Computed values

According to RPBE, the (111) facet of Ta2TcB2 in Cmmm (remark: on (111), next to Ta and Tc) has a DFT-RPBE N2 dissociation barrier relative to the adsorbed molecule of 0.67 eV and a N2 dissociation TS energy (RPBE) of 0.05 eV.

According to optB86b-vdW, SbSe2 in C2/m has a mean specific surface energy of the Wulff polyhedron of 0.36 J m⁻², a Wulff area ratio A_{hkl}/A_total for the dominant form of 35 %, a flatness of the Wulff construction of 1.48, an elongation of the equilibrium crystal shape of 1.28, a particle sphericity from the Wulff construction of 0.88 and a formation energy of a 5 nm nanoparticle of -0.129 eV per atom.

According to r2SCAN, Tb8CrTe13Cl in Cmc21 has a density ρ of 7.55 g/cm^3, a decomposition energy ΔEd (compound minus competing phases) of 31 meV atom⁻¹ and a density of states at the Fermi energy of 0.03 per eV per atom.

According to HSE06, K2MgSiS4 in P4/nbm has a theoretical minimum direct band gap of 4.17 eV.

At the an estimate of Ce³⁺'s light (r²SCAN+U ΔSCF and a learned potential's force constants) level, BaCaSiO4 in P2_12_12_1 shows an estimated ΔE_Stokes(Ce³⁺) of 0.32 eV and an est. emission FWHM per band (Ce³⁺ doublet, 300 K) of 227 meV.

At the HSE06 with spin-orbit coupling where it matters, at 300 K level, TlGeCl3 in P21/m shows a m*_DOS,h (HSE06) of 3.77 m₀.

According to r2SCAN, a neutral O vacancy in MgSc6Hf(AsO4)8 in I-42m has a ΔM_tot per vacancy of 0.00 μ_B.

At the HSE06 level, SrMgB2O5 in P21/c shows a theoretical band gap of 7.2 eV.